Simulation summary

When an Al-on-Li substitution in α-Li₂O (substituted fraction x = 1/32) is calculated with HSE, the theoretical maximum gap around the Fermi energy is 6.252 eV and the theoretical E_gap (HOMO-LUMO) is 0.000 eV. When undoped Li2O (Fm-3m) is measured, the optical gap is 6.6 eV (optical absorption).
We ran DFT-LDA on Ta substituting for Sc in ScAl2 (P63/mmc) (1 in 12) and found that its near-Fermi-level density of states (DOS, window half-width ≈ 0.4 eV) is 0.572 states/eV per atom.
We ran MS-B86bl on Ta4V3C7 (R-3m) and found that its near-Fermi-level density of states (DOS, window half-width ≈ 0.4 eV) is 0.434 states/eV per atom.
When the (100) surface of Zn₅Au₂Co (I4/mmm) (9.8 Å thin film) is calculated with r²SCAN, the near-Fermi-level density of states (DOS, window half-width ≈ 0.2 eV) is 0.348 states/eV per atom.
When a Ba-on-Rb substitution in MgNaRb₂F₆ (I4/mmm) (substituted fraction x = 1/6) is calculated with MACE-MPA-0 (machine-learned potential), the energy of substitution is -6.7 eV.
We ran GGA-PBEsol on ZnBeS₂ (Pmn2₁) and found that its Debye temperature from elastic constants is 478.1 K.
We ran sX-LDA on tetragonal Rb₂TeI₆ and found that its theoretical maximum gap around the Fermi energy is 1.839 eV and its theoretical E_gap (HOMO-LUMO) is 1.839 eV. When it is measured, the optical gap is 1.43 eV (optical).
When a neutral Ni-on-Si antisite defect (next to 3 Si and 4 Ti) in NiTiSi₄ (C2/m) (36-atom host supercell) is calculated with GGA-PBEsol, the near-Fermi-level density of states (DOS, window half-width ≈ 0.4 eV) is 0.394 states/eV per atom.